Fe2CoPt (Cmmm), on the lattice of Fe2CoNi by PBEsol → average Fermi velocity 2.884 10⁵ m/s, largest local magnetic moment (spin contribution) 2.357 μ_B
cubic Ba2ZrPbO6 (#225), biaxially strained by -2% in the (001) plane by PBE (remark: doubtful) → electron band mass 0.37 m_0
Ge4Si5C5 (Cm) by TPSS (remark: doubtful: it includes the strain energy of another functional's geometry) → E_form 0.41 eV per atom
Hf2Nb (P-3m1), at 1 GPa by PET-OMAD-S (machine-learned potential) → atomic volume 20.2 Å^3/atom
tetragonal CoIn3 (#136), same cell size and shape as RhIn3 by PBEsol → density of states within about 0.4 eV of the Fermi energy 0.544 states/eV per atom
tetragonal MnFe3Pd2Pt2 (#99), same cell size and shape as MnFe3Pd2Ni2 by PBE → net spin moment 1.70 μB per atom
alpha-cadmium indium selenide, biaxially strained by -0.5% in the (001) plane by r²SCAN → computed lowest direct band-gap energy E_dir 1.356 eV; vs observed: unstrained CdIn2Se4 (α, P-42m): smallest direct gap = 1.65 eV (thermoreflectance)
trigonal CdHgSSe (#156), under uniaxial strain of -0.75% in the [11-20] direction by Stillinger-Weber (force field) → atomic volume 26.3 Å^3/atom
hexagonal CeIr5 (#191) by MACE-MPA-0 (machine-learned potential) → atomic volume 17.7 Å^3/atom; vs observed: volume = 17.43 Å³/atom (diffraction)
orthorhombic Cd3ZnHgSeTe4 (#21) by PBE → E_form -0.42 eV per atom
wurtzite gallium phosphide by PBE → atomic volume 20.9 Å^3/atom; vs observed: GaP (F-43m): volume = 20.24 Å³/atom (diffraction)
Hf3ZrNb2N6 (P3m1) by optB88-vdW → density of states within about 0.4 eV of the Fermi energy 0.375 states/eV per atom
cubic K2NaCrF6 (#225) by PBE → theoretical density 2.992 g/cm3, mean nearest-neighbour (NN) spacing 2.175 Å, cell length a 8.402 Å, ⟨dNN⟩ (Cr site, 6-fold coordination) 1.932 Å; vs observed: a = 8.275 Å (elpasolite)
La2ScTa (Pmm2) by vdW-DF-cx → atomic volume 25.6 Å^3/atom
α-NiS (P63/mmc), +1.5% uniaxial strain along [1-100] by PET-OMat-S (machine-learned potential) → elastic strain energy 0.625 meV/atom, uniaxial stress (+ tensile, − compressive) 1.095 GPa
rhombohedral Ba2Zr2Ti3O12 (#148), under uniaxial strain of +1.5% in the [11-20] direction by PBEsol (remark: doubtful) → hole effective mass (harmonic mean over directions) 2.227 m_0